Q: What does r²SCAN+SOC give for PdCu4 in I4/m (+0.75% uniaxial strain along [001])?
A: The DOS near EF (about ±0.2 eV) is 0.308 states/eV per atom, the strain energy Es is 0.167 meV/atom and the σ (uniaxial, tension positive) is 0.585 GPa.

Q: What does r2SCAN give for MoPt in Pmma (-2.4% biaxial strain in the (010) plane)?
A: The DOS near EF (about ±0.2 eV) is 0.700 states/eV per atom, the mean magnitude of the group velocity on the Fermi surface is 3.745 10⁵ m/s, the strain energy Es is 34.92 meV/atom and the average in-plane stress (tensile positive) is -15.06 GPa.

Task: estimate the WC result for TaAu in P4/mmm, No. 123.
Answer: formation enthalpy -0.05 eV per atom

Task: estimate the HSE06 result for CuHg2GaTe4 in Cm, No. 8.
Answer: calculated direct gap Eg,dir 0.248 eV

Task: estimate the r2SCAN result for Ca2SnSe2S in Imm2, No. 44 (remark: without LO-TO splitting).
Answer: highest-frequency Γ mode without LO–TO splitting 213 cm⁻¹

Q: What does HSE06 give for LuMoO4Br in P-1 (-1.6% uniaxial strain along [001])?
A: The a-axis lattice constant is 5.977 angstrom, the unit-cell parameter b is 6.588 angstrom, the lattice parameter c is 6.832 angstrom, the density ρ is 5.716 g cm⁻³, the avg. NN distance rNN is 1.974 angstrom and the minimum first-shell distance around O is 1.734 angstrom.

Task: estimate the MACE-MPA-0 (machine-learned potential) result for Mg6PtIn2 in P-62m, No. 189.
Answer: Hill-averaged shear modulus GH 18.19 GPa, Young's modulus E in the Hill approximation 47.49 GPa, stiffness matrix element C11 79.92 GPa, stiffness matrix element C12 31.12 GPa, stiffness matrix element C13 32.45 GPa and stiffness matrix element C33 39.39 GPa

Q: What does PET-OMat-S (machine-learned potential) give for CaPdNiP2 in I-4m2 (+1.2% uniaxial strain along [001])?
A: The minimum optical phonon frequency ω_min at the Γ point (imaginary modes negative) is 87.51 cm⁻¹.

Task: estimate the HSE06+D3(BJ) result for CuAlCOCl4 in P-1.
Answer: calculated energy band gap 5.50 eV

Task: estimate the HSE06 result for K2PbTiTe4 in P2/m, No. 10.
Answer: calculated energy band gap 0.35 eV

Task: estimate the PBEsol result for TaWNb4 in Cmmm, No. 65.
Answer: density ρ 11.88 g cm⁻³, avg. NN distance rNN 2.802 angstrom, a-axis lattice constant 4.583 angstrom, unit-cell parameter b 9.785 angstrom, lattice parameter c 4.590 angstrom and mean Nb-site bond distance (CN = 8) 2.819 angstrom

Q: What does HSE06 give for TiSe in P63/mmc (-1% uniaxial strain along [0001])?
A: The calculated energy band gap is 0.00 eV.

Q: What does PBEsol give for MgZr2Cu in P4mm, No. 99?
A: The stiffness matrix element C13 is 65.99 GPa, the stiffness matrix element C33 is 120.4 GPa, the stiffness matrix element C44 is 52.43 GPa, the orientationally averaged unscreened plasma frequency is 3.969 eV, the unscreened plasma energy in the basal plane is 4.042 eV and the ħω_p,c is 3.820 eV.

Q: What does r²SCAN+SOC give for NbPt in Amm2, No. 38 (+1% uniaxial strain along [001])?
A: The mean atomic volume is 16.6 Å³ per atom.

Q: What does HSEsol give for BaMg2O3 in Immm, No. 71 (-1.5% biaxial strain in the (010) plane)?
A: The calculated direct gap Eg,dir is 4.904 eV.

Task: estimate the PBEsol result for Ba2SmZrO6 in C2/m, No. 12.
Answer: magnetization M 0.40 μ_B/atom

Task: estimate the LDA result for Hg3CdSe2Te2 in Pmm2, No. 25.
Answer: calculated energy band gap 0.00 eV

Task: estimate the r²SCAN-L result for W3V2C5 in P-6m2.
Answer: mean atomic volume 10.1 Å³ per atom

Q: What does evGW0@r²SCAN give for PdCdF6 in R-3, No. 148?
A: The calculated energy band gap is 5.62 eV.

Q: What does HSE06 give for Ge5C in P-6m2, No. 187 (on the lattice of Si5C)?
A: The DOS near EF (about ±0.4 eV) is 0.105 states/eV per atom.

Task: estimate the HSE06 result for InAl5P6 in C222, No. 21.
Answer: bulk modulus 87 GPa

Q: What does PBEsol give for Er4Au3Li in P4/mmm, No. 123 (remark: not the ground state)?
A: The magnetization M is 1.26 μ_B/atom.

Q: What does r2SCAN give for magnesium acetylide in C2/m, No. 12?
A: The mean atomic volume is 12.1 Å³ per atom.

Task: estimate the PBEsol result for GeSi2 in I4_1/amd, No. 141 (at 0.5 GPa) (remark: doubtful: two programs disagree under PBEsol).
Answer: κL along the c axis at 300 K 44.83 W/(m·K)

Q: What does SevenNet-0 (machine-learned potential) give for Li3AgI4 in I-42m, No. 121?
A: The minimum optical phonon frequency ω_min at the Γ point (imaginary modes negative) is 33.82 cm⁻¹.

Q: What does HSE06 give for HfAuCuZn in F-43m (remark: without LO-TO splitting)?
A: The highest-frequency Γ mode without LO–TO splitting is 154 cm⁻¹.

Task: estimate the PBEsol+DMFT result for HfTiWC2 in R3m, No. 160.
Answer: largest lasting magnetic moment of any d shell in the paramagnetic regime 0.075 Bohr magnetons, largest instantaneous d-shell magnetic moment 1.513 Bohr magnetons and ratio of the quasiparticle effective mass to the band mass 1.029

Q: What does TPSS give for MnNi2Al in Fm-3m?
A: The magnetization M is 1.04 μ_B/atom.

Q: What does N12 give for Al5N2P2Sb in R3m, No. 160 (on the lattice of Ga5N2P2Sb)?
A: The calculated energy band gap is 0.00 eV.

Task: estimate the rVV10 result for Co4S3OCl4 in P3m1 (on the lattice of Ir4S3OCl4) (remark: without LO-TO splitting).
Answer: highest-frequency Γ mode without LO–TO splitting 376 cm⁻¹

Q: What does r2SCAN give for NiTi in P2_1/m, No. 11?
A: The DOS near EF (about ±0.2 eV) is 0.501 states/eV per atom and the mean magnitude of the group velocity on the Fermi surface is 2.707 10⁵ m/s.

Q: What does BEEF-vdW give for silicon carbide in Cmmm, No. 65 (at 3 GPa)?
A: The mean atomic volume is 14.3 Å³ per atom.
In the lab, SiC (R3m) at ambient pressure shows a volume of 10.36 Å³/atom (diffraction).